Computed values

According to GGA-PBEsol, the (11-20) face of Na2NbO6Ta (R-3, no. 148) (t_film = 11.0 Å) has a calculated E_gap of 2.79 eV.
According to HSE, a freestanding sheet of InSbSe3 (R3m, no. 160) (layer count 1) has a calculated E_gap of 1.23 eV. When bulk InSbSe3 (Pnma) is measured, the band gap is 0.92 eV (optical measurement).
According to r²SCAN, cubic perovskite CsI3Sn has a calculated E_gap of 0.51 eV.
At the PBE0@PBE level, Cs2Mg2Br2ClI3 (Pm) shows a calculated E_gap of 5.39 eV.
According to PBE0, S2Sb2Se (Pnma, no. 62) has a calculated E_gap of 2.19 eV. Measurements on S2Sb2Se (alloy, Pnma) find a band gap of 1.42 eV (film, optical transmission).
According to PBE+D2, L12 Al3Li has a calculated E_gap of 0.00 eV.
According to PBE+rVV10L, the (010) surface of Hf2TiCN2 (Imm2) (4.5 Å film) has a calculated E_gap of 0.00 eV.
At the PBE0@PBE level, a freestanding sheet of BiCl4Li (C2/m, no. 12) (2 layers thick) shows a calculated E_gap of 4.53 eV.
According to WC, the (100) face of MoNi3 (Pmmn, no. 59) (t_film = 6.4 Å) has a calculated E_gap of 0.00 eV.
According to GGA-PBEsol, the (100) face of Al2CuNi (Imm2, no. 44) (t_film = 4.1 Å) has a calculated E_gap of 0.00 eV.
At the PBE+D3(BJ) level, a sheet of WMoS2Se2 (Cm) (2 layers) shows a calculated E_gap of 1.14 eV. Measurements on WMoS2Se2 (alloy, P63/mmc) find an optical gap of 1.74 eV (nanostructure, UV-Vis absorbance).
At the HSE level, AsLiO6Sr3 (R-3c, no. 167) shows a calculated E_gap of 4.76 eV.
At the PBE0@PBE level, the (11-20) face of C2HfSi (R3m, no. 160) (t_film = 6.6 Å) shows a calculated E_gap of 2.27 eV.
At the GGA-PBE level, the (010) face of HfSi2Zr (Pmc21, no. 26) (t_film = 10.6 Å) shows a calculated E_gap of 0.00 eV.
According to r²SCAN, FLi2O2V (C2/m, no. 12) has a calculated E_gap of 0.00 eV.
At the HSE level, Ge2LaO7Y (C2, no. 5) shows a calculated E_gap of 5.71 eV.